Calculated properties

r2SCAN+rVV10 run on HgIn₄Se₃ [Pmn2₁] finished: cell volume per atom = 32 Å³ per atom
DFT (r2SCAN) run on ullmannite-type PdSbTe finished: cell volume per atom = 24 Å³ per atom; vs expt.: volume 23.27 Å³/atom (diffraction)
r2SCAN+D4 run on FrRaSiPN₄ [Cmc2₁] finished: cell volume per atom = 17 Å³ per atom
DFT (r2SCAN) run on Ni8Ir2Zn8PbTe2 [I4/mmm] finished: cell volume per atom = 15 Å³ per atom
r2SCAN+rVV10 run on LiYC₆Te₂ [P2₁/m] finished: cell volume per atom = 17 Å³ per atom
DFT (PBEsol) run on PdPtCdSn [Cmcm] finished: cell volume per atom = 18 Å³ per atom
DFT (r2SCAN) run on PbGaF₇ [P2₁] finished: cell volume per atom = 13 Å³ per atom
DFT (PBEsol) run on Fe₃Sn₂Ge [P6/mmm] finished: cell volume per atom = 16 Å³ per atom
r2SCAN+rVV10 run on PdHfS₂ [P3m1] finished: cell volume per atom = 19 Å³ per atom
DFT (r2SCAN) run on CaBe13 [Fm-3c] finished: cell volume per atom = 10 Å³ per atom
DFT (r2SCAN) run on LiCu₂Se₂ [P4̄2₁m] finished: cell volume per atom = 18 Å³ per atom
hybrid DFT (HSE06) run on Zr₂₅O₃₀SeS₁₉ [C2] finished: cell volume per atom = 13 Å³ per atom